* NaCuAl2Te4 [C2]: r2SCAN electronic permittivity by r2SCAN 6.91
* LiInTi2O6 [R32]: r2SCAN formation energy -2.72 eV per atom
* PdBr2 (palladium bromide) [R-3]: Boltzmann equation in r2SCAN+rVV10 share of the lattice thermal conductivity that is tunnelling between modes at 300 K by the Boltzmann equation in r2SCAN 6.82 %, ratio of the best direction's lattice thermal conductivity to the worst's at 300 K by the Boltzmann equation in r2SCAN 1.11, lattice thermal conductivity in its worst direction at 300 K by the Boltzmann equation in r2SCAN 0.73 W/(m K), mean width of the phonons, as a share of their frequency, at 300 K by the Boltzmann equation in r2SCAN 1.46 %, mean lattice thermal conductivity at 300 K by the Boltzmann equation in r2SCAN 0.79 W/(m K)
* Ti2Pt15Sn3 [R-3m]: anisotropic Eliashberg theory in r2SCAN superconducting temperature by anisotropic Eliashberg theory in r2SCAN 0.0 K
* YPd3Se4 [Pm-3n]: r2SCAN shear modulus 21 GPa, Young's modulus 58 GPa
* ZnGaAlGeN4 [Pc]: Boltzmann transport with scattering in proportion to the density of states (r2SCAN's bands fitted to HSE06's, with spin-orbit coupling) Seebeck coefficient with 10²¹ holes per cm³ at 600 K, with scattering in proportion to the density of states 113 μV/K
* Sb2S5 (antimony(V) sulfide) [Ama2]: r2SCAN+rVV10 density 3.60 g/cm³, energy above competing phases 60 meV/atom, cohesive energy 3.16 eV/atom; vs experimental value: Sb2S5 (amorphous): density = 4.12 g/cm³
* MgSb2S4 [R-3m]: r2SCAN, of the electrons alone, at long wavelengths birefringence 0.712, refractive index 3.221
* Ge5P12S5 [Pm]: r2SCAN+rVV10 formation energy -0.09 eV per atom
* Zr3TiN4 [I4/mmm], spin-orbit: if heavy: r2SCAN logarithmic mean energy of the phonons that couple in r2SCAN, with any correction for spin-orbit coupling 22.0 meV, London penetration depth without defects 36 nm, coherence length without defects in r2SCAN, with any correction for spin-orbit coupling 30 nm, spread of the superconducting gap over the Fermi surface in r2SCAN, with any correction for spin-orbit coupling 33 %, product of λ and the phonons' mean square energy in r2SCAN, with any correction for spin-orbit coupling 1137 meV²
* KCa3N12 [P6/mmm]: r2SCAN root-mean-square Fermi velocity 2.13 10⁵ m/s
* CaCo2Sb2O8 [Cmc2_1]: r2SCAN+U volume 12.7 Å³ per atom
* SrIr2O4 [P2_1/m]: r2SCAN volume 13.9 Å³ per atom
* Rb4Re2O9 [P1], start: r²SCAN: GW (G0W0@r2SCAN) computed band gap 5.29 eV
* BaZnOSe [Cmcm]: HSE06 volume 21.0 Å³ per atom
* pyrope (Mg3Al2Si3O12): r2SCAN, of the electrons alone, at long wavelengths birefringence 0.000, refractive index 1.707; vs experimental value: refractive index = 1.714 (garnet (pyrope), at 589 nm, pure synthetic)
* BaCuF4 [I4/mcm]: r2SCAN+U formation energy -3.04 eV per atom
* RaAg2GeO4 [I222]: r2SCAN magnetic moment 0.00 μB per atom
* KF [Fm-3m]: r2SCAN shear modulus 18 GPa, Young's modulus 47 GPa; vs experimental value: shear modulus = 16.7 GPa (NaCl structure, polycrystal, 298 K, Voigt-Reuss-Hill average of single-crystal constants, from single-crystal elastic constants), Young's modulus = 41 GPa
* Ca4Ta2O9 [P-3c1], (0001) surface: r2SCAN ionization energy 3.97 eV
* AgScTe2 [P-3m1]: r2SCAN+rVV10 magnetic moment 0.00 μB per atom
* Nb11VO12 [I4/mmm]: r2SCAN+U bulk modulus 251 GPa
* LaIr2 [Fd-3m]: r2SCAN volume 19.1 Å³ per atom; vs experimental value: volume = 18.92 Å³/atom (diffraction)
* Bi2SeS2 [Pnma]: perturbation theory (r2SCAN) electronic permittivity, as AMSET was given it 12.5
* WTeSe [P-6m2], carriers: holes: PBEsol, with HSE06's band energies hole mobility from full matrix elements, along the best axis 1100 cm²/(V s), hole mobility in the basal plane 1100 cm²/(V s), hole mobility along c, where the crystal is tetragonal, trigonal or hexagonal 770 cm²/(V s), weighted hole mobility, the mobility times the density-of-states mass to the power 3/2 410 cm²/(V s), momentum relaxation time of holes 330 fs, size of the Seebeck coefficient with 10¹⁸ holes per cm³, by that model 370 μV/K
* K3LiSi4 [P21/c]: r2SCAN formation energy -0.17 eV per atom
* K2ZnGeS4 [I-42m], temperature: 300: Boltzmann equation in the hybrid HSE06 mean lattice thermal conductivity at 300 K by the Boltzmann equation in HSE06 1.96 W/(m K), lattice thermal conductivity in its worst direction at 300 K by the Boltzmann equation in HSE06 0.94 W/(m K), ratio of the best direction's lattice thermal conductivity to the worst's at 300 K by the Boltzmann equation in HSE06 4.26, mean width of the phonons, as a share of their frequency, at 300 K by the Boltzmann equation in HSE06 4.01 %, share of the lattice thermal conductivity that is tunnelling between modes at 300 K by the Boltzmann equation in HSE06 8.14 %
* Pb4CuSe4I [P3m1], wavelength: 248: HSE06 with independent particles, at long wavelengths long-wave refractive index by independent particles on HSE06's bands 3.57, long-wave birefringence by independent particles on HSE06's bands 0.048
* Rb3AgAu3 [Cmcm], wavelength: 1064, thickness: 10: r2SCAN, from the optical spectrum plasma energy of the free electrons 3.39 eV
* NaSmCoTaO6 [Pmn2_1]: HSE06 (remark: 4f levels left out) computed band gap 3.29 eV
* La2NiMnO6 [P21/c], gap: own, wavelength: 413, thickness: 200: r2SCAN+U with independent particles and r2SCAN+U's gap, at long wavelengths long-wave refractive index by independent particles 2.54, long-wave birefringence by independent particles 0.035
* In4GaN5 [P4_2/mnm], (101) surface: r2SCAN+rVV10 surface energy 1.51 J/m²